Computed values

When Zn2SSe in Cm, no. 8 (+1% uniaxial strain along [100], other dimensions held) is calculated with MS2, the mean electron effective mass is 0.15 m_e. When LaPd4Al in Cmmm, no. 65 is calculated with r2SCAN, the volume is 18.2 Å³/atom. When Mg2Sc3GaO8 in R-3m, no. 166 is calculated with r2SCAN, the mean electron effective mass is 0.41 m_e. We ran LDA on Zr2Cu3AgSi4 in C222, no. 21 and found that its density of states within about 0.2 eV of the Fermi level is 0.236 states/eV per atom. When Sr4Zn in I4/mmm is calculated with r2SCAN, the calculated band gap is 0.00 eV. When SbGa3Se6 in P21/m (on the lattice of SbAs3Se6) is calculated with rev-vdW-DF2, the mean electron effective mass is 0.23 m_e. We ran LDA on CoPd in Pmma, no. 51 (-1.5% biaxial strain in the (001) plane) and found that its net magnetic moment is 1.09 μB/atom. Experimentally, unstrained CoPd (Fm-3m) has a saturation moment per atom of 1.16 μB (extrapolated to 0 K and infinite field, magnetic induction). When In5P2As3 in I-4m2, no. 119 (+1.6% biaxial strain in the (110) plane, other dimensions held) is calculated with revPBE0 (remark: doubtful: the k-mesh, or the interpolation on it, may be too coarse), the calculated smallest direct gap is 1.051 eV. In experiments on In5P2As3 (alloy, F-43m), the band gap is 0.79 eV (film, 77 K, photoluminescence). When Sr2Pd3MgBi4 in P-4m2, no. 115 is calculated with SevenNet-0 (machine-learned potential), the volume is 27.0 Å³/atom. When HfTaSe4 in P-3m1, no. 164 is calculated with vdW-DF3-opt2, the volume is 23.1 Å³/atom. When NiO2 in Fm-3m is calculated with RPA@r2SCAN, the energy relative to the P-3m1 structure is 476.9 meV/atom. When MnCo4Al5 in P4/mmm, no. 123 is calculated with PET-OMat-S (machine-learned potential), the lowest optical phonon at the zone centre (negative if imaginary) is 103.0 cm⁻¹.